Computed values

formula	symmetry	system	theory	remark	result	observed
Y₃AuZn₂	P-3m1	Ni_{Au}, 1 out of 6	r2SCAN+rVV10	-	near-Fermi-level density of states (DOS, window half-width ≈ 0.4 eV) 0.649 states/eV per atom	-
Mn₇As₃P	Amm2	-	r2SCAN	-	formation energy from the elements -0.32 eV/atom	-
Bi2Te3-type In2Te3	R-3m	Ta substituting for In, 12.5% Ta	HSE06	-	near-Fermi-level density of states (DOS, window half-width ≈ 0.4 eV) 0.204 states/eV per atom	-
CaPdSeO₆ (11-20) surface	P312	5.0 Å thick	PBEsol	-	EA 5.96 eV	-
Pb₂CdSe₂Te	Immm	Te_{Se}⁰, 30-site supercell, all Δμ = 0 relative to the elemental phases	HSE06	doubtful: it includes the strain energy of another functional's geometry	formation energy E_f 0.33 eV	-
RbCuMnTe₂	F222	-	r2SCAN	-	mean atomic volume 29.3 A^3/atom	-
ordered Mg₀.₄Cd₀.₆Se₀.₂Te₀.₈	R3m	-	PBEsol	-	mean atomic volume 32.5 A^3/atom	-
ordered Mg₀.₂₅Hg₀.₂₅Zn₀.₅Te₀.₂₅Se₀.₇₅	Cm	-	HSE06	-	average distance from Se to its 4 nearest neighbors 2.561 Å; average distance from Te to its 4 nearest neighbors 2.705 Å	-
Be2HgZnS4	Cm	-	HSE06	-	mean atomic volume 18.3 A^3/atom	-
CaMnFeSi₂ (100) surface	I-4m2	3.8 Å thick	HISS	-	computed band gap 0.00 eV	-
Sc₂Pt₄Zn₃	C2/m	-	vdW-DF2	-	near-Fermi-level density of states (DOS, window half-width ≈ 0.4 eV) 0.342 states/eV per atom	-
orthorhombic NaBF₄ (100) surface	-	10.2 Å thick	r2SCAN+D4	-	computed band gap 8.96 eV	-
TiFe₄Au	F-43m	W_{Ti}, 1 out of 4	PBEsol	doubtful	near-Fermi-level density of states (DOS, window half-width ≈ 0.4 eV) 0.918 states/eV per atom; spin polarization ratio near the Fermi energy -17.41 %; net spin magnetic moment per cell 24.93 μ_B; max. atomic spin moment m_s 1.812 μ_B	-
Ta4Ru5Zn	P4/mmm	(110) surface, 4.5 Å film	HSE06	-	electron work function 4.55 eV	-
Zn₃Ta₂O₈	C2/c	-	HISS	-	computed widest band gap in the vicinity of the Fermi level 6.332 eV; computed ε(lowest unoccupied) − ε(highest occupied) 6.332 eV	band gap = 4.5 eV (powder, UV-Vis diffuse reflectance)
PdAu₄Ag₃ (100) surface	I4/mmm	6.1 Å thick	HSE06	-	near-Fermi-level density of states (DOS, window half-width ≈ 0.2 eV) 0.238 states/eV per atom	-
Y₂NiF₈ (001) surface	C2/m	8.6 Å thick	HSEsol	-	computed band gap 6.00 eV	-
ordered In₀.₅Al₀.₅P₀.₇₅As₀.₂₅	Fmm2	Inᵢ⁰, supercell of 32 atoms	HSE06	-	computed ε(lowest unoccupied) − ε(highest occupied) 0.000 eV	-
Cs₂CuAs	Cmcm	-	PBEsol	-	formation energy from the elements -0.31 eV/atom	-
Co₄AgSe₈ (001) surface	F-43m	10.0 Å thick	HSE06	doubtful: it includes the strain energy of another functional's geometry	specific surface energy 0.43 J m⁻²	-
Y₂Ni₄GeAs₃	P-4m2	V_{Ni}⁰ (site 1 of 3), supercell of 30 atoms	HSE06	-	near-Fermi-level density of states (DOS, window half-width ≈ 0.4 eV) 0.353 states/eV per atom	-
YLuS3	Cmcm	-	PET-MAD-S 1.6 (machine-learned potential)	without LO-TO splitting	highest phonon wavenumber at q = 0 (without LO–TO splitting) 350 cm⁻¹	-
LaBi₃ (100) surface	I4/mmm	11.8 Å thick	PBEsol	-	specific surface energy 0.63 J m⁻²	-
Ti₂Mo₂Ru	I4/mmm	-	rev-vdW-DF2	doubtful: it includes the strain energy of another functional's geometry	formation energy from the elements -0.42 eV/atom	-